Simulation summary

crystal; symmetry; case; functional; remark; result; expt.
(110) PtInGa surface; F4̄3m, #216; 11.1 Å film; PBEsol; doubtful: it includes the strain energy of another functional's geometry; surface energy 1.03 J/m2; -
Se₂S; C2, #5; -; PBE+D3(BJ); -; "mean distance from Se to its 2 nearest neighbours 2.351 Å; mean distance from S to its 2 nearest neighbours 2.269 Å"; -
HfO2; P42/nmc; -; r²SCAN; -; calculated smallest direct gap 5.176 eV; HfO2 (monoclinic, P21/c): smallest direct gap 5.61 eV (powder, 300 K, diffuse reflectance)
AgHgLi6; P4/mmm; -; PBE; doubtful; energy of mixing from HgLi3 and AgLi3 in the Fm-3m structure 6.298 meV/atom; -
(001) ZrTiO₄ surface; P2₁, #4; 15.4 Å film; r²SCAN; -; electron affinity 1.37 eV; -
Cd₅S₄Se; Imm2, #44; -; r²SCAN; -; "lattice constant a 4.196 Å; lattice constant b 20.99 Å; lattice constant c 5.929 Å; density 4.893 g/cm³; mean distance to the nearest neighbour 2.556 Å; mean distance from Cd to its 4 nearest neighbours 2.570 Å"; -
Al₄PAs₂Sb; R3m, #160; -; PBEsol; -; lowest optical phonon at the zone centre (negative if imaginary) 47.04 cm⁻¹; -
Ta₃S₄; C2/m, #12; -; MACE-MPA-0 (machine-learned potential); -; energy of formation -0.94 eV/atom; -